Simulation summary

We ran PBE on Cs2PdI2F4 in C2/m (remark: doubtful) and found that its me* is 0.20 m_0.
We ran PBEsol on MgCd3Zn4O8 in No. 6 (uniaxial strain ∥ [001]: +2.25%, transverse dimensions constant) (remark: doubtful: the gap is so narrow that the bands may be inverted) and found that its me* is 0.09 m_0.
When V6FeAu in No. 200 is calculated with PBEsol, the electronic DOS in a window of about ±0.2 eV centered on the Fermi energy is 0.990 states/eV per atom.
When ordered TiSi0.25Ge0.75 in No. 8 is calculated with PBEsol, the avg. NN distance at the Ti site (10 neighbors) is 2.839 Å.
We ran HSE03 on KH (potassium hydride) in No. 225 and found that its computed band gap Eg is 4.3 eV.
We ran PBE on GeSi3O8 in P312 and found that its energy per atom referenced to the P3 atomic arrangement is -0.716 meV per atom.
We ran MACE-MPA-0 (machine-learned potential) on Ba2FeTaO6 (barium iron tantalate) in No. 123 (remark: not the ground state; without LO-TO splitting) and found that its maximum zone-center phonon frequency (no LO-TO splitting) is 652 cm^-1.
We ran PBE on ThCr2Si2-type LaPd2As2 (constrained to the CaPd2As2 lattice) and found that its mean nearest-neighbour (NN) spacing is 2.680 Å and its avg. NN distance at the La site (16 neighbors) is 3.344 Å.
When BaTiO3 (P4mm) is measured, the volume is 12.85 Å³/atom (diffraction). When tetragonal BaTiO3 in P4mm is calculated with LDA, the cell volume per atom is 12 A^3/atom.
When Ru2Cr4O11 in C2/m is calculated with PBE+U, the ΔHf is -1.5 eV atom⁻¹.
In experiments on Si0.75Ge0.25 (diamond-type random alloy, Fd-3m), the highest zone-centre phonon is 502 cm⁻¹ (film, 300 K, Raman scattering). When GeSi3 in P3m1 (at 1 GPa) is calculated with GFN1-xTB (tight binding) (remark: without LO-TO splitting), the maximum zone-center phonon frequency (no LO-TO splitting) is 455 cm^-1.
When Cd3B2Pb3C2 in No. 187 (under an applied pressure of 4 GPa) is calculated with PBE, the a is 3.922 Å, the c lattice constant is 14.23 Å, the calculated density is 8.795 g/cc, the mean nearest-neighbour (NN) spacing is 2.383 Å, the shortest Pb–neighbor distance in the first coordination shell is 2.264 Å and the distance from Pb to its farthest first-shell neighbor is 2.545 Å.
When InAl3C3 in No. 187 (-1.5% strain applied along the [1-100] axis) is calculated with PBE, the cell volume per atom is 14 A^3/atom.
We ran vdW-DF-cx on a 2D form of PbI2 (plumbous iodide) and found that its conduction band minimum below the vacuum level is 3.4 eV.
We ran PBEsol on RhCu2Al in No. 123 and found that its cell volume per atom is 12 A^3/atom.
When AgLiS in No. 63 is calculated with PET-OMat-S (machine-learned potential) (remark: doubtful: it relaxed to a cell whose proportions differ from the given one's by over 8%), the ΔHf is -0.7 eV atom⁻¹.
When HfWCSi in R3m (+1.6% biaxial strain in the (0001) plane) is calculated with LDA, the electronic DOS in a window of about ±0.2 eV centered on the Fermi energy is 0.226 states/eV per atom and the Fermi velocity averaged over the Fermi surface is 3.393 10⁵ m/s.
Measurements on CuAsS (Pnma) find a = 11.356, b = 3.754, c = 5.453 Å (diffraction, on the paper's own axes). Measurements on unstrained CuAsS (lautite, Pna21) find a density of 4.9 g/cm³. We ran r2SCAN on lautite (CuAsS) in Pnma (+0.5% biaxial strain in the (010) plane) and found that its a is 11.39 Å, its b lattice parameter is 3.756 Å, its c lattice constant is 5.436 Å, its calculated density is 4.869 g/cc, its mean nearest-neighbour (NN) spacing is 2.275 Å and its shortest S–neighbor distance in the first coordination shell is 2.271 Å.
When a sheet of Ga2TeSe is calculated with HSE06@PBE (remark: doubtful), the ionisation energy is 5.9 eV.
When InBNP in No. 156 is calculated with HSE06, the computed lowest direct bandgap is 0.696 eV.
When Cd2AsCl in No. 156 (+2% strain applied along the [0001] axis) is calculated with PW91, the total energy per atom referenced to zero strain is 0.819 meV per atom and the tension-positive uniaxial stress is 0.432 GPa.
We ran r2SCAN on NbW2Mo3 in C2/m (-0.8% biaxial strain in the (010) plane) and found that its a is 9.447 Å, its b lattice parameter is 4.543 Å, its c lattice constant is 5.457 Å, its calculated density is 12.98 g/cc, its mean nearest-neighbour (NN) spacing is 2.723 Å and its shortest W–neighbor distance in the first coordination shell is 2.720 Å.
Measurements on Hg2I2 (tetragonal, I4/mmm) find a formation enthalpy of -121.3 kJ/mol, or -0.3143 eV/atom. We ran SevenNet-0 (machine-learned potential) on HgI (dimercury diiodide) in No. 216 (remark: doubtful: it includes the strain energy of another functional's geometry) and found that its ΔHf is -0.2 eV atom⁻¹.
We ran MACE-MPA-0 (machine-learned potential) on TaNbN2 in P3m1 and found that its lowest optical-branch frequency at the BZ center (negative for an imaginary mode) is 94.01 cm^-1.